Na6MnCl8 (Fm-3m): calculated and measured properties

Highest zone-center phonon (calculated without LO-TO splitting)
- calculated, r2SCAN+U: 227 cm⁻¹
- lab: 208 cm⁻¹ (powder, Raman)

Lattice constant a
- calculated, PBEsol: 11.15 Å
- calculated, PBE: 11.32 Å
- lab: 11.227 Å (Mg6MnO8 type, powder, 300 K, X-ray and neutron diffraction)

Volume
- calculated, PET-OMat-S (machine-learned potential): 24.23 Å³/atom
- calculated, MACE-MPA-0 (machine-learned potential): 24.4 Å³/atom
- calculated, LDA: 21.57 Å³/atom
- calculated, r2SCAN+U: 23.23 Å³/atom
- calculated, r2SCAN+rVV10: 22.61 Å³/atom
- calculated, r2SCAN: 23.18 Å³/atom
- calculated, PBEsol: 23.08 Å³/atom
- calculated, PBE: 24.23 Å³/atom
- lab: 23.59 Å³/atom (diffraction)